Simulation summary

Within AM05, cubic Mg-Hf-Au compound MgHfAu2 [Fm-3m] is found to have a density of states within about 0.2 eV of the Fermi energy of 0.484 states/eV per atom and a ⟨vF⟩ of 6.614 10⁵ m/s.
Within HSE06, rhombohedral ordered InAs0.2Sb0.8 [R3m] is found to have a calculated VBM–CBM gap of 0.0 eV.
Within PBEsol, YTaO4 [Cmc21] (remark: doubtful) is found to have an electron effective mass m* of 1.63 m_0.
Within r2SCAN, tetragonal CuNiSb (copper nickel antimonide) [P4/nmm] (same cell size and shape as RhNiSb) is found to have a density of states within about 0.2 eV of the Fermi energy of 0.639 states/eV per atom, a Drude plasma energy ħω_p averaged over directions of 5.356 eV, an ab-plane unscreened plasma frequency of 5.360 eV, a ħω_p,c of 5.350 eV, a direction-averaged ρλ of 9.602 10⁻¹⁶ Ω m² and a basal-plane ρλ of 8.887 10⁻¹⁶ Ω m².
orthorhombic ordered Ba0.5Ca0.5InN [Imma] was studied in WC, where its average volume per atom equals 21 A^3/atom.
Within r²SCAN+D4, tetragonal LaZnSi (lanthanum zinc silicide) [I-4m2] (remark: doubtful: it includes the strain energy of another functional's geometry) is found to have an enthalpy of formation of -0.7 eV/atom.
orthorhombic ordered YSb0.2P0.8 [Immm] was studied in PBEsol, where its bulk modulus B0 equals 85 GPa.
Within HSE06, orthorhombic GaAl2P3 (gallium aluminum phosphide) [Imm2] is found to have a calculated VBM–CBM gap of 2.3 eV.
orthorhombic AlBiInSb [Pmm2] (-2.4% biaxial strain in (010), no Poisson relaxation) was studied in PBEsol, where its frequency of the lowest Γ-point optical mode (negative values denote imaginary frequencies) equals 19.89 cm^-1.
Within rVV10+SOC, L10 AuCu [P4/mmm] (remark: without LO-TO splitting) is found to have a highest optical phonon frequency at Γ of 186 cm^-1.
Within r2SCAN, BaSr3Mg2As4 [Cm] (+0.75% uniaxial strain along [001]) is found to have a frequency of the lowest Γ-point optical mode (negative values denote imaginary frequencies) of 67.83 cm^-1, a direction-averaged optical dielectric constant of 7.614 and a direction-averaged n(0) of 2.759.
Within PBEsol, monoclinic LuSnO2 (lutetium tin oxide) [C2/m] is found to have a density of states within about 0.4 eV of the Fermi energy of 0.133 states/eV per atom and a highest phonon frequency at q = 0 for the cell used in the calculation of 557.6 cm^-1.
Within PBEsol, monoclinic Sc-Mo compound ScMo5 [C2/m] (+0.75% (001) biaxial strain) is found to have a frequency of the lowest Γ-point optical mode (negative values denote imaginary frequencies) of 145.2 cm^-1.
Within HSE06, NaMgCuSe2 [P2/c] is found to have a calculated minimum vertical band gap of 3.324 eV.
monoclinic ordered ZnTe0.5Se0.5 [Cm] (+2.4% (001) biaxial strain) was studied in PBEsol (remark: without LO-TO splitting), where its highest optical phonon frequency at Γ equals 233 cm^-1.
Within PBEsol, tetragonal ordered LuW0.5Mo0.5 [P4mm] is found to have an enthalpy of formation of 0.1 eV/atom.
Tl2AlH5 [P4/mmm] was studied in GW (G₀W₀@r²SCAN), where its calculated VBM–CBM gap equals 2.2 eV.
orthorhombic Ca2STe2Zn [Immm] was studied in PBEsol (remark: without LO-TO splitting), where its highest optical phonon frequency at Γ equals 261 cm^-1.
In the lab, InSe (R3m) shows a highest zone-centre phonon of 227 cm⁻¹ (gamma (layered), Raman). Within r²SCAN+D3(BJ), 3R-indium(II) selenide (remark: without LO-TO splitting) is found to have a highest optical phonon frequency at Γ of 228 cm^-1.
Within r2SCAN, orthorhombic ordered Cd0.2Hg0.8S0.2Te0.8 [Imm2] is found to have a directionally averaged lattice thermal conductivity κL at 300 K of 0.456 W/m·K and a directionally averaged lattice thermal conductivity at 300 K without isotope scattering of 0.457 W/m·K.
As measured, AlAs (phase not stated) has a band gap of 2.2 eV (at 0 or 4 K). Within HSE12s, WZ aluminium arsenide is found to have a calculated VBM–CBM gap of 2.4 eV.
Within PBEsol, monoclinic KHfO3 (potassium hafnium oxide) [C2/m] (remark: without LO-TO splitting) is found to have a highest optical phonon frequency at Γ of 953 cm^-1.
Within SevenNet-l3i5 (machine-learned potential), VSiO2 [R-3m] (remark: without LO-TO splitting) is found to have a highest optical phonon frequency at Γ of 1152 cm^-1.
Within r2SCAN, tetragonal W-Ni compound W2Ni [I4/mcm] is found to have a density of states within about 0.2 eV of the Fermi energy of 0.966 states/eV per atom.
Within r2SCAN, rhombohedral Pd-Sn compound Pd5Sn [R32] (same cell size and shape as Au5Sn) is found to have a calculated VBM–CBM gap of 0.0 eV.
tetragonal ordered LiIn0.5Ga0.5Se2 [I-4] was studied in PBEsol, where its θD^el equals 212.8 K.
tetragonal Ga2PoS4 [I4/m] (+2.4% (001) biaxial strain) was studied in PBEsol, where its εs equals 13.
Within HSE06, stannite AZTS (+0.5% (110) biaxial strain) is found to have a frequency of the lowest Γ-point optical mode (negative values denote imaginary frequencies) of 49.63 cm^-1.
orthorhombic BaISe [Immm] was studied in M11-L, where its calculated minimum vertical band gap equals 2.282 eV.
Within SevenNet-l3i5 (machine-learned potential), tetragonal W-Nb-Mo compound W4Nb7Mo [I4/mmm] is found to have a Hill shear modulus of 41.78 GPa, a polycrystalline Young's modulus (Hill) of 118.0 GPa, an elastic constant C11 of 286.7 GPa, an elastic constant C12 of 204.8 GPa, an elastic constant C13 of 190.9 GPa and an elastic constant C33 of 278.0 GPa.
tetragonal ordered HgSn0.5Si0.5As2 [I-4] (+1% (001) biaxial strain) was studied in SG4, where its strain energy equals 1.104 meV atom⁻¹ and its mean in-plane normal stress in the tension-positive convention equals 0.681 GPa.
tetragonal W-Ru-Al compound WRu4Al3 [I4/mmm] was studied in PBEsol, where its average volume per atom equals 14 A^3/atom.